First-principles data

- K2O2 (Immm): DFT-HSE06 theoretical smallest direct gap 4.06 eV
- AgSbPoI2 (R3m): HSE06+D3 theoretical smallest direct gap 0.96 eV, mass density 7.07 g/cm3
- Zn3PoBr4 (Cm): DFT-HSE06 theoretical smallest direct gap 1.72 eV
- K2NiP2 (No. 63): DFT-HSE06 theoretical smallest direct gap 1.84 eV
- V2O5 (vanadia) (No. 44): DFT-r2SCAN theoretical smallest direct gap 1.40 eV; vs experimental value: V2O5 (Pmmn): smallest direct gap = 2.3 eV (powder, diffuse reflectance)
- KScSeS (R-3m): DFT-HSE06 theoretical smallest direct gap 2.84 eV
- Hg2MoO2F4 (No. 1): DFT-HSE06 theoretical smallest direct gap 3.30 eV
- β-lithium beryllium silicate: DFT-HSE06 theoretical smallest direct gap 8.32 eV
- ordered Cs0.5Na0.25Li1.25S (No. 8): DFT-r2SCAN theoretical smallest direct gap 3.36 eV
- rock-salt chromium mononitride: DFT-HSE06 theoretical smallest direct gap 1.87 eV
- Zn2In(BO3)Cl2 (No. 146): DFT-HSE06 theoretical smallest direct gap 4.75 eV
- AgNO3·H2O (No. 1): DFT-HSE06 theoretical smallest direct gap 4.13 eV
- ordered Mg0.5Cd0.5Cl2 (No. 166): DFT-HSE06 theoretical smallest direct gap 5.42 eV
- Zn2Mo3O8 (No. 186): r²SCANh theoretical smallest direct gap 2.72 eV, mass density 6.41 g/cm3; vs experimental value: smallest direct gap = 1.9 eV (single crystal, photoelectrochemical photocurrent spectrum)
- SbPS4 (antimony thiophosphate) (No. 2): DFT-HSE06 theoretical smallest direct gap 2.79 eV
- BaTi2O5 (BT2) (No. 12): DFT-HSE06 theoretical smallest direct gap 3.91 eV
- Ba2OTe (I-42d): r²SCANh theoretical smallest direct gap 3.34 eV, mass density 5.20 g/cm3; vs experimental value: Ba2OTe (P4/nmm): optical gap = 3.0 eV (approximate value)
- ZnGa2As2PH3S (Cmc21): DFT-HSE06 theoretical smallest direct gap 2.35 eV, mass density 3.77 g/cm3
- Cs2MgGeCl6 (Fm-3m): r²SCAN+rVV10 theoretical smallest direct gap 3.79 eV
- TlBiGe2Se6 (No. 1): DFT-HSE06 theoretical smallest direct gap 2.27 eV
- Cs2CaF4 (I4/mmm): DFT-HSE06 theoretical smallest direct gap 8.35 eV
- NaMgSeCl (No. 26): DFT-HSE06 theoretical smallest direct gap 3.71 eV
- Ba(N3)F (No. 129): DFT-HSE06 theoretical smallest direct gap 5.85 eV
- vacancy-ordered double perovskite cesium hexachlorohafnate: DFT-HSE06 theoretical smallest direct gap 5.53 eV; vs experimental value: optical gap = 5.6 eV (powder, photoluminescence excitation maximum of the intrinsic 375 nm emission)
- KSnH3 (No. 8): DFT-HSE06 theoretical smallest direct gap 3.39 eV
- CsClF2 (R-3m): DFT-HSE06 theoretical smallest direct gap 5.80 eV, mass density 3.69 g/cm3
- Ca3SnO (P63/mmc): DFT-HSE06 theoretical smallest direct gap 0.88 eV, mass density 3.63 g/cm3, energy relative to competing phases 29 meV atom⁻¹
- Sc(SCN)Cl2 (P-1): r²SCAN+D4 theoretical smallest direct gap 3.06 eV
- MgCuAs (No. 62): HSE06+D3 theoretical smallest direct gap 0.94 eV, mass density 5.85 g/cm3, energy relative to competing phases -80 meV atom⁻¹
- LaBiO2Te (P4/nmm): DFT-HSE06 theoretical smallest direct gap 1.37 eV
- ZnAl2SnAs4 (No. 82): DFT-HSE06 theoretical smallest direct gap 1.50 eV
- PbCl2 (Fm-3m): DFT-HSE06 theoretical smallest direct gap 5.07 eV; vs experimental value: PbCl2 (Pnma): band gap = 4.86 eV (probably a direct gap, at an unstated temperature, from optical spectra, on microcrystals embedded in NaCl)